* HfSiC$_{2}$ (No. 115): SevenNet-l3i5 (machine-learned potential) (remark: doubtful: it relaxed to a cell whose proportions differ from the given one's by over 8%) average volume per atom 13.0 A^3/atom
* Zn2AsBr (P3m1, No. 156): PBE+D3(BJ) average volume per atom 25.2 A^3/atom
* Ti$_{4}$C$_{3}$ (No. 160), -2% axial strain in the [0001] direction: MACE-MPA-0 (machine-learned potential) average volume per atom 11.6 A^3/atom
* ScBN$_{2}$ (No. 160): DFT (PBE) average volume per atom 10.1 A^3/atom
* rhombohedral LiNbO$_{3}$ (No. 161): DFT (PBEsol) average volume per atom 10.5 A^3/atom; vs experiment: volume = 10.62 Å³/atom (diffraction)
* NdGeSi (No. 74), ε$_{biax}$ = -3% in the (001) plane: PET-OMat-S (machine-learned potential) (remark: doubtful: it relaxed to a cell whose proportions differ from the given one's by over 8%) average volume per atom 21.5 A^3/atom
* TbNi2Sn2 (P4/nmm, No. 129): DFT (PBE) average volume per atom 19.5 A^3/atom
* L12 AgPt$_{3}$ (No. 221), -1.5% axial strain in the [001] direction: PET-OMat-S (machine-learned potential) average volume per atom 15.9 A^3/atom; vs experiment: unstrained AgPt3 (Pm-3m): volume = 14.83 Å³/atom (diffraction)
* Sr$_{2}$TiN$_{2}$Br$_{2}$ (No. 139), +0.8% axial strain in the [001] direction: DFT (PBEsol) average volume per atom 19.7 A^3/atom
* BiSeCl (No. 62): DFT-LDA average volume per atom 26.4 A^3/atom
* theta-TaN, ε$_{biax}$ = -2% in the (0001) plane: DFT (PBEsol) average volume per atom 10.3 A^3/atom; vs experiment: unstrained TaN (P-6m2): volume = 10.78 Å³/atom (diffraction)
* NaAgCl$_{2}$ (No. 166): DFT-LDA average volume per atom 20.2 A^3/atom
* In$_{3}$GaP$_{4}$ (No. 215): DFT (PBE) average volume per atom 25.0 A^3/atom
* Pb$_{4}$SSe$_{2}$Te (No. 6): r²SCAN+rVV10 average volume per atom 30.2 A^3/atom
* WPd$_{2}$NiSi$_{2}$ (No. 156): DFT (PBEsol) average volume per atom 13.3 A^3/atom
* LiICl2 (R-3m), at 3 GPa: PBE+D4 average volume per atom 26.0 A^3/atom